DFT results

* intermetallic Mn$_3$FeAl$_4$ (P4/mmm), under biaxial strain of -1.5% in the (110) plane: SevenNet-0 (machine-learned potential) (remark: without LO-TO splitting) highest zone-center phonon 344 cm⁻¹
* 1T-titanium disulfide, uniaxial [11$\bar{2}$0] strain of +2%: LDA (remark: without LO-TO splitting) highest zone-center phonon 384 cm⁻¹
* PdNi2InSb (P3m1): HSE12 (remark: without LO-TO splitting) highest zone-center phonon 275 cm⁻¹
* BaSiF6 (R-3m), +3% uniaxial strain along [0001]: HSE06 (remark: without LO-TO splitting) highest zone-center phonon 715 cm⁻¹
* lithium oxide (Fm$\bar{3}$m), under biaxial strain of +2.4% in the (110) plane: PBEsol (remark: without LO-TO splitting) highest zone-center phonon 526 cm⁻¹; vs experiment: unstrained Li2O (antifluorite, Fm-3m): highest zone-centre phonon = 520 cm⁻¹ (powder, Raman spectroscopy)
* BaCuIn3 (I-4m2): r²SCAN (remark: without LO-TO splitting) highest zone-center phonon 165 cm⁻¹
* KLiRbTe$_4$V (I$\bar{4}$): PBEsol (remark: without LO-TO splitting) highest zone-center phonon 322 cm⁻¹
* CdZn3S2Se2 (R3m), on the lattice of MgZn3S2Se2: r²SCAN (remark: without LO-TO splitting) highest zone-center phonon 335 cm⁻¹
* hexagonal HgMoN2 (P63mc): PET-OMat-S (machine-learned potential) (remark: without LO-TO splitting) highest zone-center phonon 655 cm⁻¹
* As$_2$BaO$_8$Ti (C2/m): PBEsol (remark: without LO-TO splitting) highest zone-center phonon 918 cm⁻¹
* Al$_2$AsSb (P$\bar{4}$m2), under biaxial strain of +2.4% in the (001) plane: HSE06 (remark: without LO-TO splitting) highest zone-center phonon 352 cm⁻¹
* Cu2Ag3 (C2/m): HSE06 (remark: doubtful: it relaxed to a cell whose proportions differ from the given one's by over 8%; without LO-TO splitting) highest zone-center phonon 172 cm⁻¹